First-principles data

FrK2Au3Sb2 (R-3m) was studied in r2SCAN+rVV10, where its zz component of the Au electric-field-gradient tensor in its principal axis system equals -41.9 ×10²¹ V/m², its EFG asymmetry parameter η at the Au site equals 0.11, its magnitude of the Au quadrupole coupling constant equals 554 MHz and its highest nuclear quadrupole resonance frequency of gold equals 277 MHz.
CuNiP2O7 (C2) was studied in r2SCAN+U, where its √⟨u_a²⟩ of Cu at 298 K equals 0.131 Å, its u_rms(Cu) along b at 298 K equals 0.066 Å, its square root of the c-axis mean-square displacement (MSD) of Cu at 298 K equals 0.136 Å, its √⟨u_a²⟩ of Ni at 298 K equals 0.106 Å, its u_rms(Ni) along b at 298 K equals 0.062 Å and its square root of the c-axis mean-square displacement (MSD) of Ni at 298 K equals 0.092 Å.
Within optB88-vdW, MgCu2 (Fd-3m) is found to have a compressional wave velocity vp of 4.90 km/s, a transverse sound velocity of 2.47 km/s and a TD of 337 K. In the lab, it shows a Debye temperature of 336 K (C15, from elastic constants).
Within r2SCAN with HSE06 band edges, an Ag-on-Ba antisite (Ag_Ba) in Ba4AgAuO6 (Cmcm) (site 8e at 0.35 0 0, in the growth that favours it most) is found to have a defect formation energy E^f for a mid-gap Fermi level of 1.11 eV.
Ta on Zr's site next to a vacancy of O in monoclinic ZrO2 (P21/c) was studied in HSE06, where its association energy (n-type limit, EF = Ec, positive means attraction) equals 0.82 eV.
Ti6Co5Pd (Immm) was studied in r2SCAN + spin-orbit coupling, where its orbital moment μL of Pd for b-axis magnetisation equals 0.009 Bohr magnetons.
Within r2SCAN+rVV10 shifted to the HSE06 gap, NaHS4 (P-1) is found to have a direct-transition absorption coefficient α(589 nm) of 11 per μm.
Within r²SCAN, the 99Ru Mössbauer spectrum of La3RuIn (P-1) is found to have a zz component of the Ru electric-field-gradient tensor in its principal axis system of -18.4 ×10²¹ V/m².
Within GW (G0W0@HSE06), IrGa3 (P42/mnm) is found to have a theoretical bandgap of 0.23 eV.
Within HSE06, electrons in La5B4N9 (Pbcm) is found to have a thermopower S with 1e+18 carriers/cm³ at room temperature of -554 uV/K, a thermopower S with 1e+19 carriers/cm³ at room temperature of -357 uV/K, a thermopower S with 1e+20 carriers/cm³ at room temperature of -174 uV/K and a thermopower S with 1e+21 carriers/cm³ at room temperature of -48 uV/K.
MnPtSi (P-6m2) was studied in r²SCAN, where its zz component of the Pt electric-field-gradient tensor in its principal axis system equals 14.8 ×10²¹ V/m² and its EFG asymmetry parameter η at the Pt site equals 0.00.
C replacing O (C_O) in Ba2Nb2O7 (Cmc21) (site 4a at 0 0.4 0.28, in the growth that favours it most) was studied in r2SCAN with HSE06 band edges (remark: further charges may be stable), where its formation energy at the VBM for charge state +3 equals -3.78 eV, its formation energy at the VBM for charge state +1 equals 1.88 eV, its formation energy at the VBM for charge state 0 equals 4.85 eV, its formation energy at the VBM for charge state -1 equals 7.59 eV and its formation energy at the VBM for charge state -2 equals 10.21 eV.
CuAu-ordered Ga0.5Al0.5N (P-4m2) was studied in r²SCAN (remark: signs depend on the cell's orientation), where its linear electrooptic coefficient r51 (ionic term) equals -0.71 pm/V and its linear electrooptic coefficient r13 (ionic term) equals -0.65 pm/V.
Within r2SCAN + spin-orbit coupling, NaFeV2O7 (C2) is found to have an orbital moment μL of Fe for b-axis magnetisation of 0.014 Bohr magnetons and an orbital magnetic moment of iron with spins along [1 0 0.89] of 0.014 Bohr magnetons.
Within HSE06, a missing Sb atom (v_Sb) in half-Heusler ScPtSb (remark: further charges may be stable) is found to have an E(0/-1) - E_VBM of 0.36 eV, an E_CBM - E(0/-1) of 0.58 eV, an E(-1/-2) - E_VBM of 0.49 eV and an E_CBM - E(-1/-2) of 0.45 eV.
Ni3Cu (Cmmm) was studied in r2SCAN + spin-orbit coupling, where its anisotropy constant K equals 0.059 MJ/m³ and its E_MAE equals 0.0053 meV per magnetic atom.
Within r2SCAN with HSE06 band edges, a missing Al atom (v_Al) in GaAlO3 (Pna21) (site 4a at 0.19 0.16 0.41, in the growth that favours it most) is found to have a formation energy at the VBM for charge state +2 of 3.06 eV.
Within r²SCAN, ZrAuIn2 (P4/mmm) is found to have a magnitude of the Au quadrupole coupling constant of 242 MHz and a highest nuclear quadrupole resonance frequency of gold of 121 MHz.
Within r2SCAN + spin-orbit coupling, Ru2PdPt3 (P4/mmm) is found to have a m_orb(Ru) for M ∥ c of 0.067 Bohr magnetons and a ruthenium orbital moment m_orb for S ∥ a of 0.058 Bohr magnetons.
Within PBE0, tetragonal pentavanadium trisilicide is found to have a formation energy of -0.69 eV/atom. In experiments on it, the formation enthalpy is -472 kJ/mol.
FeOF (Pmmn) was studied in r2SCAN + spin-orbit coupling, where its iron orbital moment m_orb for S ∥ a equals 0.017 Bohr magnetons and its orbital magnetic moment of iron with spins along [0 0.70 1] equals 0.016 Bohr magnetons.
Within r2SCAN+U+rVV10, MnAsF2 (P21/m) is found to have a max. atomic-sphere spin moment ms of 4.26 Bohr magnetons.
CsPbPO4 (Pnma) (at 300 K) was studied in r²SCAN, where its percentage of the inverse lifetime of heat-carrying phonons due to four-phonon collisions equals 18 and its Wigner coherence term as a percentage of total κL equals 29.
BaScPt (P4/nmm) was studied in r2SCAN+rVV10, where its plasma energy equals 1.64 eV, its r.m.s. Fermi speed equals 2.26 ×10⁵ m/s, its ρλ equals 47.7 ×10⁻¹⁶ Ω m², its minimum plasma frequency equals 0.95 eV, its ωp,max equals 1.90 eV and its ρλ product along the best axis equals 37.5 ×10⁻¹⁶ Ω m².
Within r²SCAN, RaIrF6 (R-3) is found to have a zz component of the Ir electric-field-gradient tensor in its principal axis system of -42.8 ×10²¹ V/m², an EFG asymmetry parameter η at the Ir site of 0.12, a magnitude of the Ir quadrupole coupling constant of 844 MHz and a highest nuclear quadrupole resonance frequency of iridium of 423 MHz.
Within r²SCAN, Ir-193 Moessbauer spectrometry of HfZrFe2Ir2Al2 (P-4m2) is found to have a Mössbauer quadrupole splitting of iridium of -0.15 mm/s, a zz component of the Ir electric-field-gradient tensor in its principal axis system of -0.85 ×10²¹ V/m² and an EFG asymmetry parameter η at the Ir site of 0.81.
Within r2SCAN with HSE06 band edges, S replacing F (S_F) in barium zinc fluoride (Cmc21) (site 4a at 0 0.08 0.55, in the growth that favours it most) (remark: further charges may be stable) is found to have a formation energy at the VBM for charge state +2 of -1.75 eV.
Within r²SCAN, Cs2Rb(CO3)2 (C2/m) is found to have a mean-field transition temperature TMF of 135 K, a paramagnetic Curie–Weiss temperature of 135 K, a spin wave (SW) bandwidth WSW of 628 meV, a quadratic spin-wave dispersion coefficient of 63 meV Å² and an exchange stiffness of 0.12 pJ/m.
ZrIr4Zn2Ga (P4/mmm) was studied in r²SCAN, where its magnitude of the Zr quadrupole coupling constant equals 0.401 MHz, its highest nuclear quadrupole resonance frequency of zirconium equals 0.120 MHz, its zz component of the Ir electric-field-gradient tensor in its principal axis system equals 4.16 ×10²¹ V/m² and its EFG asymmetry parameter η at the Ir site equals 0.46.
C36H36N2Si2 (P-1) was studied in r2SCAN+rVV10, where its mean net atomic charge of H from Bader analysis equals 0.04 e.
Within r2SCAN with HSE06 band edges, interstitial O in Rb2Bi2(SeO3)3F2 (Cm) (in the growth that favours it most) (remark: further charges may be stable) is found to have a defect formation energy E^f for a mid-gap Fermi level of 0.85 eV.
Y6AuSe2S3 (C2/m) was studied in r²SCAN, where its zz component of the Au electric-field-gradient tensor in its principal axis system equals -3.88 ×10²¹ V/m², its EFG asymmetry parameter η at the Au site equals 0.28, its magnitude of the Au quadrupole coupling constant equals 51.3 MHz and its highest nuclear quadrupole resonance frequency of gold equals 26.0 MHz.